Simulation summary

cubic NiAgIn in F-43m | r²SCAN | volume: 18.3 Å³/atom
orthorhombic TeSe3O8 in Ama2, ε_[010] = -2%, uniaxial | rVV10 | volume: 15.4 Å³/atom
CaCu in Cmcm | LDA | volume: 21.4 Å³/atom
triclinic InGa5P4As2 in P1 | r²SCAN | volume: 21.9 Å³/atom
tetragonal Pd2Ni4ZnCd5 in I4/mmm, 1.5 GPa | PBEsol | volume: 14.5 Å³/atom
SrRh3Ga2 in P6/mmm | AM05 | volume: 17.3 Å³/atom
tetragonal In4BiSb2Se in I-42m | HSE06 | volume: 35.9 Å³/atom
monoclinic Al4N2PSb in Pm, ε_[001] = +1.5%, uniaxial | LDA | volume: 15.8 Å³/atom
W6PbGe2P3 in Cmm2 | OFR2 | volume: 15.7 Å³/atom
tetragonal Bi3S3O2 in I4/mmm, ε_[100] = -1.5%, uniaxial | r2SCAN+D3(BJ) | volume: 20.4 Å³/atom [measured: unstrained Bi3S3O2 (I4/mmm): volume 20.31 Å³/atom (diffraction)]
SrPtSeO6 in P312 | r²SCAN | volume: 13.3 Å³/atom
wurtzite HgS in P63mc | Stillinger-Weber (force field) | volume: 25.1 Å³/atom [measured: HgS (F-43m): volume 25.05 Å³/atom (diffraction)]
orthorhombic LaIBr2 in Cmc21 | vdW-DF3-opt2 | volume: 34.0 Å³/atom
galena (PbS) in Fm-3m, +1% uniaxial strain along [110] | r²SCAN | volume: 26.8 Å³/atom [measured: unstrained PbS (Fm-3m): volume 25.91 Å³/atom (150 K, diffraction)]
Ta5Mo in P4/mmm | LDA | volume: 16.9 Å³/atom
orthorhombic ZnCd4SSe4 in Imm2 | HISS | volume: 26.5 Å³/atom
monoclinic TlCu3S2 in C2/m | HSE06 | volume: 18.5 Å³/atom
trigonal NbVMo in P3m1 | HSE06 | volume: 15.4 Å³/atom
orthorhombic Ca2PdNiZn in Imm2, 10 GPa | PET-MAD-S 1.6 (machine-learned potential) | volume: 17.7 Å³/atom
Ca2PdPtH8 in C2/m | r²SCAN | volume: 10.8 Å³/atom
Ag2HgGaF6 in C2/m | HSE06 (remark: doubtful: it relaxed to a cell whose proportions differ from the given one's by over 8%) | volume: 14.5 Å³/atom
orthorhombic CaIn2O4 in Cmcm, (100) plane strained biaxially by +1% | SevenNet-l3i5+D3(BJ) (machine-learned potential) | volume: 13.0 Å³/atom
orthorhombic H2HgNCl in Pmma, ε_[010] = +0.5%, uniaxial | SCAN+rVV10 | volume: 14.9 Å³/atom
orthorhombic In2Ga3AlP6 in Pmm2 | GFN1-xTB (tight binding) | volume: 23.2 Å³/atom